Computed values

NaCl-type strontium telluride, -2.4% uniaxial strain along [001] / GW (G0W0 from PBE) / theoretical minimum direct band gap: 3.640 eV; vs observed: unstrained SrTe (Fm-3m): smallest direct gap = 3.6 eV (optical spectroscopy)
AsMnPt in F-43m, spins alternating (001) planes / DFT-PBEsol / electronic density of states near the Fermi level (within about 0.4 eV): 0.485 states/eV per atom / highest spin magnetic moment among all atomic sites: 3.797 μB / ΔE vs. FM start: 135.8 meV per Mn atom